{"formula": "face-centered cubic Al", "case": "under biaxial strain of +1.6% in the (111) plane", "xc": "DFT-PBEsol", "length of lattice vector a [Å]": 4.041, "calculated density [g/cm3]": 2.716, "average distance from each atom to its closest neighbor [Å]": 2.831, "min. Al–1NN distance [Å]": 2.831, "longest Al bond length in the first coordination shell [Å]": 2.884, "out-of-plane strain ε_⊥ for the (111) orientation [%]": -1.207, "expt.": "unstrained Al (Fm-3m): density 2.699 g/cm³ (298 K, hard drawn); unstrained Al (fcc, Fm-3m): a = 4.04 Å (298 K)"}
{"formula": "Hf2Au", "sg": "I4/mmm", "case": "+0.8% biaxial strain in the (001) plane", "xc": "DFT-PBEsol", "length of lattice vector a [Å]": 3.232, "unit cell dimension c [Å]": 11.45, "calculated density [g/cm3]": 15.38, "average distance from each atom to its closest neighbor [Å]": 2.942, "min. Hf–1NN distance [Å]": 2.942, "longest Hf bond length in the first coordination shell [Å]": 3.232, "expt.": "unstrained Hf2Au (I4/mmm): a = 3.231, c = 11.606 Å (X-ray powder diffraction)"}
{"formula": "YAlN2", "sg": "P3m1", "xc": "DFT-PBEsol", "length of lattice vector a [Å]": 3.459, "unit cell dimension c [Å]": 5.436, "calculated density [g/cm3]": 4.241, "average distance from each atom to its closest neighbor [Å]": 1.977, "min. N–1NN distance [Å]": 1.857, "longest N bond length in the first coordination shell [Å]": 2.055}
{"formula": "antifluorite Mg2Si", "case": "uniaxial strain ε = -1.2% along [111]", "xc": "DFT-r2SCAN", "length of lattice vector a [Å]": 6.311, "calculated density [g/cm3]": 2.027, "average distance from each atom to its closest neighbor [Å]": 2.712, "min. Mg–1NN distance [Å]": 2.712, "longest Mg bond length in the first coordination shell [Å]": 2.740, "mean lateral strain ε_lat [%]": 0.202, "expt.": "unstrained Mg2Si (antifluorite, Fm-3m): density 2 g/cm³; unstrained Mg2Si (β, cubic, Fm-3m): a = 6.351 Å (precipitate phase in Al-Mg-Si alloys)"}